First-principles data

At the r2SCAN level, GeNiTi [No. 62] (-1% uniaxial deformation along [010]) shows a lattice parameter along the a axis of 6.249 Å, a b lattice parameter of 3.687 Å, a cell parameter along the c axis of 7.115 Å, a volumetric mass density of 7.261 g/cm3, a mean NN distance of 2.430 Å and a min. Ge–1NN distance of 2.347 Å. In the lab, GeNiTi (Pnma) shows a = 6.244, b = 3.747, c = 7.147 Å (powder, experimental cell quoted from ICSD 53862, on the paper's own axes). In the lab, unstrained GeNiTi (NiTiSi type, Pnma) shows a density of 7.11 g/cm³ (293 K, X-ray density, X-ray diffraction).
At the r2SCAN level, Be$_3$S$_5$Zn$_2$ [No. 160] shows a lattice parameter along the a axis of 3.590 Å, a cell parameter along the c axis of 44.27 Å, a volumetric mass density of 3.206 g/cm3 and a mean NN distance of 2.157 Å.
According to MS-PBEl, PdTa$_2$ [No. 140] has a cell volume per atom of 17.1 Å^3/atom.
At the r2SCAN level, CCa$_2$F$_2$N$_2$ [No. 164] shows a volumetric mass density of 2.641 g/cm3, a mean NN distance of 1.859 Å, a lattice parameter along the a axis of 3.759 Å, a cell parameter along the c axis of 8.127 Å and a mean distance between the calcium site and the 7 closest atoms of 2.406 Å.
According to PBEsol, As$_2$In$_3$N [No. 156] (-1.5% uniaxial deformation along [0001]) has a cell volume per atom of 23.5 Å^3/atom.
According to LDA, AsIn$_2$N [No. 115] ((001) in-plane biaxial strain of -2.4%) has a cell volume per atom of 20.4 Å^3/atom.
At the PBEsol level, BaIn$_2$N$_2$Pb [No. 74] shows a calculated E$_{gap}$ of 0.00 eV.
According to PBEsol, Ti5AlMo3Ni3 [Cmm2] (remark: doubtful: the cell and its end members may not have kept one structure) has an energy relative to the composition-weighted average of Ti$_2$MoNi and Al$_2$MoNi in their P4/mmm forms of -0.040 meV/atom.
At the r2SCAN+rVV10 level, HfW2S2Se4 [P3m1] shows a cell volume per atom of 21.1 Å^3/atom.
According to r2SCAN, CaMgP$_2$Sr [No. 36] has a lowest zone-center optical phonon frequency (negative if imaginary) of 91.13 1/cm, a directionally averaged lattice thermal conductivity κ$_L$ at 300 K of 3.339 W/m·K and a direction-averaged lattice contribution to the thermal conductivity at 300 K with every element isotopically pure of 3.370 W/m·K.
At the HISS level, AlB$_2$FeO$_6$ [No. 148] (remark: not the ground state) shows a lowest zone-center optical phonon frequency (negative if imaginary) of 261.9 1/cm.
At the DD-RSH-CAM level, RbNaCa2P2 [P4mm] shows a calculated direct band gap of 2.309 eV.